Simulation summary

| crystal | space group | case | method | remark | result | measured |
|---|---|---|---|---|---|---|
| Lu3AlC2F4 | Cm, no. 8 | - | LC-ωPBE | - | computed band gap E_g 7.0 eV | - |
| RaPbSe2 | R-3m, no. 166 | - | PET-MAD-S 1.6 (machine-learned potential) | - | elastic constant C44 29.62 GPa; Poisson's ratio (Hill) 0.270; longitudinal sound velocity v_l (polycrystalline) 3.154 km/s; polycrystalline transverse sound velocity 1.770 km/s; θ_D from the mean sound velocity 179.6 K | - |
| TaNiSi | F-43m, no. 216 | - | r²SCAN | - | formation energy -0.4 eV/atom | - |
| Sb2O2Se | I4/mmm, no. 139 | - | MS0 | - | computed band gap E_g 0.0 eV | - |
| IrAg2In3 | P2/m, no. 10 | - | HSE | - | min. optical phonon freq. at Γ (imag. as negative) 36.60 1/cm | - |
| Y4Au3Cd | P4/mmm, no. 123 | - | vdW-DF3-opt1 | - | formation energy -0.8 eV/atom | - |
| Cs2AsCl5 | I4mm, no. 107 | - | TPSS | - | formation energy -1.4 eV/atom | - |
| TiTaNb2 | Pmmm, no. 47 | in the TiTaW2 lattice | r²SCAN | - | mean nearest-neighbor separation 2.758 Å; average of the 8 shortest interatomic distances from the Nb site 2.772 Å | - |
| TiFe4Pd | F-43m | on the lattice of ZrFe4Pd | r²SCAN | doubtful; without LO-TO splitting | top zone-centre optical mode 369 1/cm | - |
| Ca2Mg2PAsI2 | P2/m, no. 10 | - | GGA-PBEsol | doubtful | mean high-frequency relative permittivity 7.188; directionally averaged long-wavelength refractive index 2.681 | - |
| AlGeTe3 | P-31m, no. 162 | in the AlSiTe3 lattice | optPBE-vdW | - | min. optical phonon freq. at Γ (imag. as negative) 53.05 1/cm | - |
| VNi | P21/m | +0.8% uniaxial strain along [010] | SevenNet-l3i5 (machine-learned potential) | - | E(ε) − E(0) 0.430 meV per atom; uniaxial stress (tension positive) 1.477 GPa | - |
| NiAu3 | P4/mmm, no. 123 | -1.5% biaxial strain parallel to (001) | r²SCAN | - | D(E) averaged from about 0.2 eV below to about 0.2 eV above E_F 0.562 states/eV per atom; average Fermi velocity 5.392 10⁵ m/s; E(ε) − E(0) 1.535 meV per atom; mean in-plane stress (negative in compression) -0.954 GPa | - |
| Ti2N2O | I4/mmm | on the lattice of Zr2N2O | r²SCAN | without LO-TO splitting | top zone-centre optical mode 480 1/cm | - |
| VAu7 | Fm-3m, no. 225 | in the VRh7 lattice | r²SCAN | - | mean nearest-neighbor separation 2.678 Å; average of the 12 shortest interatomic distances from the Au site 2.678 Å | - |
| MnCuAl2 | P4/mmm, no. 123 | - | GGA-PBEsol | - | cell volume per atom 13 Å³/atom | - |
| TiPtHg | P4/nmm, no. 129 | - | DFT-LDA | - | D(E) averaged from about 0.2 eV below to about 0.2 eV above E_F 0.907 states/eV per atom | - |
| Ir2In2B | Immm, no. 71 | at 4.5 GPa | HSE | - | cell volume per atom 15 Å³/atom | - |
| MgRhCuZn | Pmmm, no. 47 | - | optB86b-vdW | - | D(E) averaged from about 0.2 eV below to about 0.2 eV above E_F 0.278 states/eV per atom; average Fermi velocity 6.622 10⁵ m/s | - |
| YMn2Ge2 | I4/mmm, no. 139 | - | GGA-PBEsol | - | D(E) averaged from about 0.4 eV below to about 0.4 eV above E_F 0.588 states/eV per atom; spin polarization P close to the Fermi level -15.07 %; max. atomic spin moment m_s 1.998 μ_B | ordered moment 2.23 μB (for Mn, 2 K, neutron powder diffraction) |
| MgCoO2 | P4/mmm, no. 123 | - | DFT-LDA | not the ground state | magnetization M 0.6 Bohr magnetons per atom | - |
| TaNiB4 | Cmmm, no. 65 | - | GGA-PBEsol | without LO-TO splitting | top zone-centre optical mode 1084 1/cm | - |
| Ce4Mn4SiGe3 | I4mm, no. 107 | at 20 GPa | SG4 | - | D(E) averaged from about 0.4 eV below to about 0.4 eV above E_F 1.605 states/eV per atom | - |
| MgAu2ZnAl | P3m1, no. 156 | - | PET-MAD-S 1.6 (machine-learned potential) | - | isotropic shear modulus μ (Hill approximation) 34.23 GPa; E_Hill 91.59 GPa; elastic constant C11 142.0 GPa; elastic constant C12 55.86 GPa; elastic constant C13 62.20 GPa; elastic constant C33 220.7 GPa | - |
| MgYNiCu | F-43m, no. 216 | - | GGA-PBEsol | - | cell volume per atom 17 Å³/atom | - |
| CdSiP2 | I-42d | +2.4% uniaxial strain along [110] | GGA-PBEsol | - | cell volume per atom 21 Å³/atom | - |
| SrAuLiSi2 | I-4m2, no. 119 | - | r²SCAN | - | product of resistivity and electron mean free path along the c direction 13.11 10⁻¹⁶ Ω m² | - |
| K4H4TeS3 | P1, no. 1 | - | HSE | - | cell volume per atom 24 Å³/atom | - |
| BaAuAgSnGe | C2, no. 5 | - | HSE | without LO-TO splitting | top zone-centre optical mode 167 1/cm | - |
| GaAlTeS | P3m1, no. 156 | - | rev-vdW-DF2 | - | electron band mass 0.20 m_e | - |
| Li2GeN2 | I4/mmm, no. 139 | - | PET-OMat-S (machine-learned potential) | - | isotropic shear modulus μ (Hill approximation) 14.56 GPa; E_Hill 39.35 GPa; elastic constant C11 72.14 GPa; elastic constant C12 8.70 GPa; elastic constant C13 33.44 GPa; elastic constant C33 139.7 GPa | - |
| Mo2Rh | Fd-3m, no. 227 | - | SevenNet-l3i5 (machine-learned potential) | without LO-TO splitting | top zone-centre optical mode 359 1/cm | - |